With HSE, we obtain for a neutral Br-on-Cl antisite defect (Br(Cl)) in a sheet of Bi₂O₂ClBr (in-plane strain ε_xx = ε_yy = -2%, 24 atoms per cell) an E_vac − E_CBM of 4.13 eV.

With r2SCAN-L, we obtain for a substitutional Ir impurity at the Ni site (Ir(Ni)) (site 1 of 2) in Ni₄ZnO₈ (R-3m) (1 in every 8 substituted) (remark: not the ground state; doubtful: the cells may differ in a second way, such as a distortion that only some of them made, so their differences needn't come from the stated change) an average DOS within approximately ±0.4 eV of the Fermi level of 0.340 states/eV per atom and a spin polarisation near the Fermi level of 28.37 %.

With HSE, we obtain for Rb₂KRhCl₆ (P-3m1) a lattice constant a of 7.193 angstrom, a lattice constant c of 7.632 angstrom, a mass per unit volume of 2.552 g/cc, an average distance from each atom to its closest neighbor of 2.620 angstrom and a minimum nearest-neighbour distance of 2.355 angstrom.

Calculations on the (110) surface of Pt4NiAg (P4/mmm) (3.9 Å film) with GGA-PBEsol yield an average distance from each atom to its closest neighbor of 2.603 angstrom, a distance between the top and bottom atomic planes of the slab of 2.064 angstrom and a minimum nearest-neighbour distance of 2.497 angstrom.

Calculations on a neutral Zr-on-Pd antisite defect (Zr(Pd)) (8-fold site) in Mg₃ZrPd₄ (P4/mmm) (supercell of 32 atoms) with r²SCAN yield an average DOS within approximately ±0.4 eV of the Fermi level of 0.528 states/eV per atom.

With DFT-LDA, we obtain for a neutral Zr-on-Hf antisite defect (Zr(Hf)) in Hf₂ZrTiSi₈ (C222) (pure-element reservoirs, 24-atom supercell) (remark: doubtful: it includes the strain energy of another functional's geometry) a formation energy of -0.17 eV.

With BLYP, we obtain for Ba2SrRuSb2O6 (P-3m1) (remark: doubtful: it includes the strain energy of another functional's geometry) a formation energy per atom of -1.71 eV per atom.

With r²SCAN, we obtain for the neutral Y vacancy (V(Y)) in YCuIn₅ (P4/mmm) (supercell of 28 atoms) a mean outward NN displacement Δr around the defect of -0.098 angstrom and a displacement d_max of the most displaced host atom of 0.107 angstrom.

Calculations on the (010) surface of BaN6 (P21/m) (6.5 Å film) with HISS (remark: doubtful: it includes the strain energy of another functional's geometry) yield a surface energy σ of 0.32 J m⁻².

With EAM (force field), we obtain for NiAgCu₂ (I4/mmm) an atomic volume of 13.3 Å^3/atom.

Calculations on a neutral Cs vacancy in CsRhSe2 (P-3m1) (36-atom cell, from the pure elements) with r²SCAN yield a formation energy of 1.44 eV.

Calculations on a substitutional Re impurity at the Zn site (Re(Zn)) in LiNbO3-type ZnTiO₃ (R3c) (1 in every 8 substituted) with GGA-PBEsol yield a net spin magnetization integrated over the cell of 0.997 μ_B.

With HSE06+D3, we obtain for a freestanding sheet of Hf₂Zr₃Se₁₀ (C2/m) (2-layer slab) a calculated E_g of 1.13 eV.

Calculations on CrFe₃Co₈ (Cm) with GGA-PBEsol (remark: doubtful) yield an atomic volume of 10.5 Å^3/atom.

Calculations on the (0001) surface of Pd₃Cu (P6₃/mmc) (4.4 Å thick layer) with r2SCAN+SOC (remark: doubtful) yield an average DOS within approximately ±0.2 eV of the Fermi level of 1.262 states/eV per atom.

Calculations on the (001) surface of Rh₅In₆ (Immm) (6.8 Å thick layer) with r²SCAN yield an average DOS within approximately ±0.2 eV of the Fermi level of 0.447 states/eV per atom.

With HSE, we obtain for Sn₅As₄P (I4/mmm) (remark: doubtful: it includes the strain energy of another functional's geometry) a formation energy per atom of 0.00 eV per atom.

Calculations on the neutral Tb vacancy (V(Tb)) in TbCo₃B₂ (P6/mmm) (supercell of 36 atoms) with GGA-PBEsol yield a mean outward NN displacement Δr around the defect of -0.015 angstrom and a displacement d_max of the most displaced host atom of 0.261 angstrom.

With r²SCAN, we obtain for IrRh5Sn8 (P-1) an average DOS within approximately ±0.4 eV of the Fermi level of 0.486 states/eV per atom and a formation energy referenced to the C2/m phases of Rh₃Sn₄ and Ir₃Sn₄ of -3.554 meV per atom.

With HSE06+D3(BJ), we obtain for a sheet of TaPt2SSe5 (Cm) (1 layer) a calculated E_g of 0.00 eV.

With HSE, we obtain for a substitutional Mn impurity at the Cr site (Mn(Cr)) in Ta₃W₄Cr (P4/mmm) (1 in every 4 substituted) a substitution energy E_sub of 0.80 eV.

With r2SCAN+SOC, we obtain for the neutral Hf vacancy (V(Hf)) in Ti₂Hf₂MoC₅ (R-3m) (supercell of 40 atoms) an average DOS within approximately ±0.4 eV of the Fermi level of 0.273 states/eV per atom.

With HSE, we obtain for the (10-10) surface of Ti₂CuAl₃ (P6₃/mmc) (4.4 Å thick layer) an average DOS within approximately ±0.2 eV of the Fermi level of 0.499 states/eV per atom, a spin polarisation near the Fermi level of -9.29 % and a maximum spin magnetic moment on a single atom of 0.982 μ_B.

With OFR2, we obtain for TiWO₄ (Pnc2) an average DOS within approximately ±0.4 eV of the Fermi level of 0.660 states/eV per atom.

With r²SCAN, we obtain for Ge substituting for Al in Ta2AuAl (P4/mmm) (1 in 8) a lattice constant a of 2.866 angstrom, a lattice constant c of 8.181 angstrom, an average nearest-neighbor distance at the 12-coordinate dopant site of 2.836 angstrom and a change in average atomic volume of -0.126 %.

With GGA-PBEsol, we obtain for the (110) surface of Cs2KIrF6 (Fm-3m) (6.4 Å film) an E_vac − E_CBM of 1.62 eV.

With GGA-PBEsol, we obtain for Sr₂CoReO₆ (P2₁/c) (remark: not the ground state) a calculated E_g of 0.00 eV.

With GGA-PBEsol, we obtain for a substitutional In impurity at the Pb site (In(Pb)) (site 2 of 7) in Pb₇SnSe₃Te₅ (P1) (1 in every 14 substituted) a substitution energy E_sub of 0.47 eV.

With HISS, we obtain for a freestanding sheet of MgMoO₄ (C2/c) (2-layer slab) a calculated E_g^dir of 5.525 eV. In the lab, MgMoO4 (C2/m) shows an optical gap of 4.97 eV (the energy at which the edge's Urbach tails converge, from 100 to 500 K, by optical absorption, on a single crystal).

Calculations on the neutral Ag vacancy (V(Ag)) (site 3 of 3) in Pd₂Ag₅ (C2/m) (in the silver-rich limit, using a cell of 28 atoms) with r2SCAN+SOC (remark: doubtful: it includes the strain energy of another functional's geometry) yield a formation energy of 1.12 eV.

Calculations on AuGaGeSe₄ (C2) with SCAN0 yield a calculated E_g of 2.42 eV.

Calculations on Pd substituting for Co in Co2ZnGe (P4/mmm) (1 in 16) with BEEF-vdW (remark: doubtful: it includes the strain energy of another functional's geometry) yield a substitution energy E_sub of -0.36 eV.